LDA run on monoclinic Ga2AgCuBr8 [C2, no. 5], under 1.5 GPa pressure finished: calculated band gap = 1.56 eV
MACE-MPA-0 (machine-learned potential) run on K2MnCl4Br2 [I4/mmm], +1.2% biaxial strain in the (001) plane finished: V/N = 29.5 Å³ per atom
r²SCAN run on cubic SnAg3KSe4 [P-43m, no. 215] finished: frequency of the lowest Γ-point optical mode (negative values denote imaginary frequencies) = 12.31 cm-1, ε∞ (isotropic average) = 4.847, direction-averaged n(0) = 2.201, birefringence Δn (ne − no) = 0.000
HSE06 run on monoclinic SnGe2SiO8 [C2/m, no. 12] finished: conduction-band effective mass = 0.30 m₀
r²SCAN+rVV10 run on MgSiP2O8 [C2/m] finished: formation energy per atom = -2.69 eV per atom
PBEsol run on trigonal RhLiCs2Cl6 [P-3m1, no. 164] finished: single-crystal elastic constant C33 = 31.58 GPa, single-crystal elastic constant C44 = 3.43 GPa, polycrystalline Poisson's ratio ν (Hill average) = 0.277, polycrystalline longitudinal sound velocity = 2.469 km s⁻¹, aggregate shear-wave velocity VS = 1.371 km s⁻¹, Debye temperature from elastic constants = 152.7 K
PET-MAD-S 1.6 (machine-learned potential) run on rhombohedral ordered InP0.5Sb0.5 [R3m, no. 160] (remark: without LO-TO splitting) finished: highest Γ-point phonon frequency = 318 cm-1
PBEsol run on kesterite-type ZnCu2GeTe4, biaxial ε∥ = -1.5%, (001) plane finished: elastic strain energy = 2.652 meV/atom, half-trace of the in-plane stress tensor (compression negative) = -1.106 GPa
HSE06 run on TiPt3 [I4/mmm] finished: V/N = 15.0 Å³ per atom [experiment: TiPt3 (P-3m1): volume = 14.61 Å³/atom (diffraction)]
PBEsol run on trigonal GaB2P3 [P3m1, no. 156] (remark: without LO-TO splitting) finished: highest Γ-point phonon frequency = 751 cm-1
HISS run on orthorhombic AgSrSi3 [Fmm2, no. 42] finished: V/N = 19.6 Å³ per atom
r²SCAN run on aluminium nitride, biaxial ε∥ = -3.6%, (10-10) plane finished: V/N = 9.9 Å³ per atom [experiment: unstrained AlN (P63mc): volume = 10.43 Å³/atom (diffraction)]
PBEsol+DMFT run on cubic GaNi4Ta [F-43m, no. 216] finished: largest persistent d-electron local moment in the paramagnet = 0.093 μB, max. d-shell μ_inst = 1.035 μB, quasiparticle mass enhancement 1/Z = 1.320
MACE-MPA-0 (machine-learned potential) run on hexagonal Au2SbTe [P-6m2, no. 187] finished: compression modulus = 89 GPa
PET-OMat-S (machine-learned potential) run on rhombohedral Ga6InP5As2 [R3m, no. 160] finished: isotropic shear modulus μ (Hill approximation) = 40.41 GPa, E_VRH = 100.8 GPa, single-crystal elastic constant C11 = 124.6 GPa, single-crystal elastic constant C12 = 37.97 GPa, single-crystal elastic constant C13 = 32.61 GPa, single-crystal elastic constant C33 = 142.4 GPa
r²SCAN run on rhombohedral Al2In5P4As3 [R3m, no. 160], biaxial ε∥ = +1.6%, (0001) plane (remark: without LO-TO splitting) finished: highest Γ-point phonon frequency = 432 cm-1
LAK run on triclinic Ag3CuSi2Se6 [P1, no. 1], under 1 GPa pressure finished: calculated direct gap Eg,dir = 1.425 eV
TM run on rhombohedral Sn5S2Se2Te [R3m, no. 160], at the lattice parameters of Ge5S2Se2Te finished: density of states within about 0.2 eV of the Fermi energy = 0.186 states/eV per atom
PBEsol run on rhombohedral WTiHfC2 [R3m, no. 160] finished: formation energy per atom = -0.66 eV per atom
HSE06 run on trigonal Zn2MgSrGe2 [P-3m1, no. 164], biaxial ε∥ = -0.8%, (0001) plane finished: calculated band gap = 0.00 eV
AM05 run on cubic Mn4TiTa [F-43m, no. 216] finished: formation energy per atom = -0.29 eV per atom
PBEsol run on cubic ordered Sr0.75Ca0.25Se [Pm-3m, no. 221] finished: birefringence Δn (ne − no) = 0.000
LDA run on CaAg2Zn2 [I4/mmm] finished: frequency of the lowest Γ-point optical mode (negative values denote imaginary frequencies) = 102.6 cm-1
optB88-vdW run on Mg3Y2Mn [P4/mmm] finished: net magnetization = 0.52 μB/atom